Simulation summary

ordered W0.5Mo0.5Se2, two-dimensional structure, under an in-plane biaxial strain of +3% / WC / mean electron effective mass 0.37 electron masses
rhombohedral YScInAlO6 (space group R3), [1-100] axis strained by +3%, remaining dimensions unchanged / HSE / calculated smallest direct gap 5.159 eV
hexagonal Fe3GeS4O (space group P-6m2), using the V3GeS4O cell parameters / GGA-PBEsol / calculated band gap 0.0 eV
orthorhombic Cd2ZnTe3 (space group Cmc2_1), -1% isotropic strain within the (010) plane / GGA-PBEsol / mean electron effective mass 0.07 electron masses
cubic tin monoxide (space group Fm-3m) / GGA-PBE / volume 17 Å³ per atom [expt.: SnO (P4/nmm): volume = 17.48 Å³/atom (diffraction)]
orthorhombic CsCo2NbO6 (space group Pmn2_1) / PBE+U / calculated gap between filled and empty bands at the mesh's k-points, which can be wider than the band gap (0 if under 0.1 eV) 1.65 eV
Ga4As3P (space group Cm), -3% biaxial strain in the (001) plane / HSE06@PBE / calculated band gap 1.4 eV [expt.: Ga4As3P (alloy, F-43m): band gap = 1.72 eV (film, photoluminescence)]
zincblende mercury selenide, -1.2% isotropic strain within the (111) plane / PET-MAD-S 1.6 (machine-learned potential) / energy relative to the unstrained cell 1.927 meV/atom / mean in-plane stress, positive in tension -0.854 GPa
SrCo2Cr2O8 (space group R-3) / PBE+U / largest spin moment on one atom 3.100 μB
tetragonal TiVCN (space group P4/mmm) / WC (remark: without LO-TO splitting) / highest zone-center phonon frequency 653 cm⁻¹
tetragonal ordered GaP0.8Sb0.2 (space group I-4) / GFN1-xTB (tight binding) / volume 24 Å³ per atom
Co5Cu (space group P-62m) / LDA / net magnetic moment 1.3 μB per atom